Simulation summary

Calculations on MgCd2S3 (I-4m2) with PET-OMAD-S (machine-learned potential) yield an elastic stiffness constant C44 of 24.76 GPa, a Voigt-Reuss-Hill Poisson ratio ν_VRH of 0.368, a longitudinal wave velocity of the polycrystalline aggregate of 4.504 km/s, a shear sound speed (polycrystalline) of 2.056 km/s and a θD^el of 239.3 K.
Calculations on HfPt2Ga (P63/mmc) (+1.5% biaxial strain in the (11-20) plane, other dimensions held) with DFT-LDA yield a DOS within ~0.2 eV of EF of 0.447 states/eV per atom.
Calculations on Ba2Ga4S3SeTe4 (Pm) with r2SCAN meta-GGA yield a mean separation ⟨d⟩ between selenium and its 2 closest neighbors of 2.433 angstrom.
Calculations on InSiTe4TlZn (I222) (+1% uniaxial strain along [100]) with HSE06 hybrid DFT yield a calculated minimum direct band gap of 0.630 eV, an E(ε) − E(0) of 0.529 meV/atom and a longitudinal stress in uniaxial tension (+) or compression (−) of 0.545 GPa.
Calculations on Br6LaRbTl2 (R3) with r2SCAN meta-GGA yield a harmonic mean of the directional hole effective masses of 1.425 m0.
With DFT (PBEsol), we obtain for Al6AsP3Sb2 (P3m1) (-0.5% uniaxial strain along [0001]) a lowest Γ-point phonon frequency excluding acoustic modes (imaginary reported as negative) of 34.98 cm⁻¹, a directionally averaged lattice thermal conductivity κL at 300 K of 15.77 W/mK, a κ_lat ⊥ c at 300 K of 20.68 W/mK and a directionally averaged lattice thermal conductivity at 300 K without isotope scattering of 15.83 W/mK.
With HSE06 hybrid DFT, we obtain for Au2Cs2Se4Th (C2/m) a calculated minimum direct band gap of 2.127 eV.
Calculations on CaCuF6 (R-3) (+1.6% biaxial strain in the (0001) plane, other dimensions held) with WC yield a near-EF spin polarization of 99.93 % and a largest atomic spin magnetic moment of 0.465 μB.
In the lab, unstrained S2Si (bulk chain structure of edge-sharing tetrahedra, Ibam) shows a highest zone-centre phonon of 630 cm⁻¹ (Raman). Calculations on orthorhombic S2Si (-3% uniaxial strain along [100]) with rVV10 (remark: without LO-TO splitting) yield a top zone-centre optical mode of 590 cm⁻¹.
With GW (G0W0@r²SCAN), we obtain for Cs2RbAlF6 (Fm-3m) a calculated minimum direct band gap of 10.56 eV.
With HSE06 hybrid DFT, we obtain for BaCaZnS3 (Cmcm) a calculated bandgap energy of 3.16 eV.
Calculations on OSb2Sr4 (I4mm) (-1.2% biaxial strain in the (001) plane) with r2SCAN meta-GGA yield a mean atomic volume of 30.3 Å^3/atom.
With AM05, we obtain for AuFe (P4/nmm) (remark: doubtful: it includes the strain energy of another functional's geometry) a heat of formation of 0.11 eV per atom.
Calculations on CaCd3Ru2Zn6 (R3m) with r2SCAN meta-GGA yield a density of 8.088 g/cm³, a mean distance to the closest neighbouring atom of 2.722 angstrom, a lattice parameter a of 5.206 angstrom, a c-axis lattice parameter of 25.50 angstrom, a mean separation ⟨d⟩ between calcium and its 16 closest neighbors of 3.093 angstrom and a mean separation ⟨d⟩ between cadmium and its 16 closest neighbors of 3.086 angstrom.
With HSE06 hybrid DFT, we obtain for Ca5Se4Te (I4/m) (remark: doubtful) a conduction-band effective mass of 0.37 m0.
With HSE06+D3(BJ), we obtain for Hf2S6Ti (P-3m1) a calculated bandgap energy of 1.00 eV.